Simulation summary

Crystal  Space group  Case  Method  Remark  Highest optical phonon frequency at Γ [cm⁻¹]  expt.
tetragonal ordered GaMo$_{0.5}$W$_{0.5}$O$_4$F  P$\bar{4}$m2  -0.8% strain applied along the [100] axis  r2SCAN  without LO-TO splitting  1030  -
triclinic PtS$_2$Cl$_6$  P$\bar{1}$  -  optB88-vdW  without LO-TO splitting  454  -
tetragonal La$_2$RuSe  P4/mmm  -  PBEsol  without LO-TO splitting  210  -
1T-platinum(IV) sulfide  P$\bar{3}$m1  -1.5% equibiaxial strain in (10$\bar{1}$0)  GFN1-xTB (tight binding)  without LO-TO splitting  322  PtS2 (P-3m1): highest zone-centre phonon 343 cm⁻¹ (film, Raman)
orthorhombic Zr$_2$Ru$_3$GeSi$_3$  Amm2  -  PBEsol  without LO-TO splitting  414  -
TiAl3-type VPd$_3$  -  +3% shear, axes [100] and [001]  PBEsol  without LO-TO splitting  224  -
tetragonal RbKCdTe$_2$  I$\bar{4}$m2  -  PBEsol  without LO-TO splitting  202  -
Sc3Ru2Pt  P4/mmm  -  SevenNet-0 (machine-learned potential)  without LO-TO splitting  239  -